[r2SCAN] KAuTe (P-6m2): cell volume per atom = 31.7 Å³ per atom; vs expt.: KAuTe (P63/mmc): volume 30.36 Å³/atom (diffraction)
[rev-vdW-DF2] GeAsF₇ (#1): cell volume per atom = 16.8 Å³ per atom
[PBE] Na₁₃Zn₄As₃ (#156): cell volume per atom = 25.0 Å³ per atom
[r2SCAN+rVV10] O1-cobalt dioxide, NM calculation: cell volume per atom = 9.1 Å³ per atom; vs expt.: CoO2 (Cm): volume 10.12 Å³/atom (diffraction)
[r2SCAN] UCo₂P₂ (#139): cell volume per atom = 14.0 Å³ per atom
[r2SCAN] ZrFe₆Al₆ (#71): cell volume per atom = 13.7 Å³ per atom
[PBE] Tl₂ThCl₆ (#14): cell volume per atom = 39.4 Å³ per atom
[r2SCAN] PaPdPtZn (#129): cell volume per atom = 18.6 Å³ per atom